DFT results

Sc5Al3N8 [Cmm2], neutral Sc-on-Al antisite (site 1 of 2), 32-atom cell, from the pure elements
functional: PET-OMat-S (machine-learned potential)
E_form: -1.46 eV

CrCo2Si (chromium cobalt silicide) [Fm-3m, No. 225], Nb at the Cr position, 1 of 8 replaced
functional: LDA
electronic DOS in a window of about ±0.4 eV centered on the Fermi energy: 0.893 states/eV per atom
degree of spin polarisation around E_F: 31.86 %
total magnetization of the cell: 30.38 μB
largest single-site spin moment (m_max): 2.074 μB

InGa2Al3Te6 (indium gallium aluminum telluride), sheet
functional: PBE
remark: doubtful
CBM depth below vacuum: 3.37 eV

ε-GaSe, sheet, 2 monolayers
functional: HSE06@PBE
calculated bandgap energy: 2.20 eV
observed: GaSe (single tetralayer (Se-Ga-Ga-Se), P-6m2): optical gap = 3.3 eV (monolayer, cathodoluminescence)

B1 N1 [P-6m2, No. 187], neutral interstitial Li, 48-atom host supercell
functional: PBEsol
remark: doubtful
calculated max. energy gap near E_F: 3.653 eV
observed: undoped B1 N1 (P-6m2): optical gap = 6.04 eV (deep-UV cryogenic micro-photoluminescence of the exciton)

Hf2CSn MAX phase, neutral interstitial O, 32-site supercell, all Δμ = 0 relative to the elemental phases
functional: SevenNet-0 (machine-learned potential)
E_form: -3.01 eV

F4 O8 Sb1 Ta3 [Fmmm, No. 69]
functional: PBEsol
ρ: 6.032 g/cc
mean nearest-neighbour distance: 1.938 Å
a-axis lattice constant: 7.870 Å
cell parameter along the b axis: 7.911 Å
cell length c: 15.36 Å
mean interatomic distance between tantalum and its 6 nearest neighbouring atoms: 1.953 Å

PtAl2 intermetallic [I4/mcm, No. 140], (100) surface plane, 6.1-Å-thick slab
functional: PBEsol
work function φ: 3.85 eV